According to PBE+D3(BJ), In2SeS (Pm) (+2.4% biaxial strain in the (001) plane) has a cell length a of 7.016 Å, a lattice parameter b of 4.054 Å, a c-axis lattice parameter of 16.21 Å, a density of 4.956 g cm⁻³, a mean nearest-neighbour distance of 2.605 Å and a min. S–1NN distance of 2.559 Å. At the DFT (PBEsol) level, TaNbC (P3m1) shows a cell length a of 3.102 Å, a c-axis lattice parameter of 4.933 Å, a density of 11.55 g cm⁻³ and a mean nearest-neighbour distance of 2.178 Å. According to rev-vdW-DF2, PdSeS (Pca21) has a cell length a of 5.777 Å, a lattice parameter b of 5.686 Å, a c-axis lattice parameter of 7.374 Å, a density of 5.963 g cm⁻³, a mean nearest-neighbour distance of 2.301 Å and a min. Se–1NN distance of 2.273 Å. According to DFT (PBEsol), ScGaAl6N8 (C2/m) (-0.75% biaxial strain in the (100) plane) has a cell length a of 9.246 Å, a lattice parameter b of 4.146 Å, a c-axis lattice parameter of 8.168 Å, a density of 4.594 g cm⁻³, a mean nearest-neighbour distance of 2.008 Å and a min. Ga–1NN distance of 1.977 Å. According to r2SCAN meta-GGA, InGaO3 (R3c) (+1.6% biaxial strain in the (11-20) plane) has a cell length a of 5.312 Å, a c-axis lattice parameter of 14.04 Å, a density of 6.851 g cm⁻³, a mean nearest-neighbour distance of 1.983 Å, a min. In–1NN distance of 2.115 Å and a largest In–ligand distance in the first coordination shell of 2.270 Å. At the DFT (PBEsol) level, orthorhombic Cs2SnGeBr3Cl3 (Pmmm) (+3% biaxial strain in the (001) plane) shows a cell length a of 5.642 Å, a lattice parameter b of 5.803 Å, a c-axis lattice parameter of 10.59 Å, a density of 3.849 g cm⁻³, a mean nearest-neighbour distance of 2.953 Å and a min. Cl–1NN distance of 2.558 Å. At the r2SCAN meta-GGA level, trigonal ordered Hg0.5Zn0.5Se (P3m1) (-0.5% biaxial strain in the (0001) plane) shows a cell length a of 4.148 Å, a c-axis lattice parameter of 27.80 Å, a density of 6.796 g cm⁻³, a mean nearest-neighbour distance of 2.518 Å, a min. Zn–1NN distance of 2.436 Å and a largest Zn–ligand distance in the first coordination shell of 2.512 Å. According to DFT (PBEsol), hexagonal IrCo3 (P-6m2) (+1% biaxial strain in the (0001) plane) has a cell length a of 2.607 Å, a c-axis lattice parameter of 7.990 Å, a density of 13.03 g cm⁻³, a mean nearest-neighbour distance of 2.465 Å, a min. Co–1NN distance of 2.427 Å and a largest Co–ligand distance in the first coordination shell of 2.607 Å. At the PBE+U level, tetragonal Cs2V4O9 (P42/m) shows a cell length a of 5.853 Å and a c-axis lattice parameter of 15.61 Å. As measured, it has a = 5.727, c = 15.052 Å (X-ray diffraction). At the DFT (PBEsol) level, trigonal ordered Mg0.5Zn0.5O (P3m1) (+1.5% uniaxial strain along [0001]) shows a cell length a of 3.250 Å, a c-axis lattice parameter of 20.86 Å, a density of 4.236 g cm⁻³, a mean nearest-neighbour distance of 1.976 Å, a min. Mg–1NN distance of 1.964 Å and a largest Mg–ligand distance in the first coordination shell of 1.994 Å. At the DFT (PBEsol) level, hexagonal Ag3Sb (P-6m2) (+1% biaxial strain in the (0001) plane) shows a cell length a of 3.097 Å, a c-axis lattice parameter of 9.337 Å, a density of 9.537 g cm⁻³, a mean nearest-neighbour distance of 2.885 Å, a min. Ag–1NN distance of 2.829 Å and a largest Ag–ligand distance in the first coordination shell of 3.097 Å. Experimentally, Ag3Sb (dyscrasite, Pmm2) has a density of 9.712 g/cm³ (measured on natural mineral). According to DFT (PBEsol), Fe6PtAu (P4/mmm) has a cell length a of 3.698 Å, a c-axis lattice parameter of 7.376 Å, a density of 11.97 g cm⁻³, a mean nearest-neighbour distance of 2.599 Å, a min. Au–1NN distance of 2.615 Å and a largest Au–ligand distance in the first coordination shell of 2.629 Å.